## 24R-SiC
DFT (PBE) results
a-axis length: 3.095 Å
lattice constant c: 60.73 Å
mass density: 3.171 g/cm³
avg. NN distance r_NN: 1.895 Å
minimum first-shell distance around Si: 1.894 Å
distance from silicon to the furthest atom in its first coordination sphere: 1.903 Å
lab value: a = 3.08, c = 52.89 Å (21R); SiC (hexagonal, P63mc): density = 3.17 g/cm³ (single crystal)

## SnGeO₄ [Pmn2₁, orthorhombic]
DFT (PBE) results
calculated minimum direct band gap: 1.047 eV

## CuScI₃Br [Cm, monoclinic]
DFT (LDA) results
atomic volume: 29.8 A^3/atom

## InAuSb2 [P3m1]
PET-OMat-S (machine-learned potential) results
second-order elastic constant C44: 5.48 GPa

## MoSeTe, nanosheet, strained -1.2% along both in-plane axes
Stillinger-Weber (force field) results
E_strain: 3.688 meV atom⁻¹
average in-plane stress σ_2D (+ tensile, − compressive): -1.476 N/m

## CrMn₂PO₇ [Cm, monoclinic]
PBE+U results
formation energy: -2.29 eV atom⁻¹

## CoAgCu₂ [Pmm2, orthorhombic], +1.6% uniaxial strain parallel to [001]
DFT (PBEsol) results
distance from cobalt to the furthest atom in its first coordination sphere: 2.692 Å

## Zr₂PtNiSn₂ [R3m, rhombohedral]
MACE-MPA-0 (machine-learned potential) results
remark: without LO-TO splitting
top zone-centre optical mode: 211 cm-1

## TaTiSi₂ [Cmmm, orthorhombic]
DFT (PBE) results
formation energy: -0.37 eV atom⁻¹

## Ni₃Cu₃Sn₂ [Pm, monoclinic], +2% [100] uniaxial strain, lateral dimensions fixed
DFT (r2SCAN) results
electronic density of states near the Fermi level (within about 0.2 eV): 0.487 states/eV per atom
E_strain: 3.260 meV atom⁻¹
σ_uniaxial (tensile > 0): 3.792 GPa

## 15R-ZnS
r2SCAN+D4 results
atomic volume: 19.4 A^3/atom
lab value: volume = 19.85 Å³/atom (15-layer polytype, diffraction)

## GeSi₂O₆ [C222, orthorhombic], -1.6% isotropic strain within the (001) plane
DFT (PBE) results
mean biaxial stress (tension positive): -1.550 GPa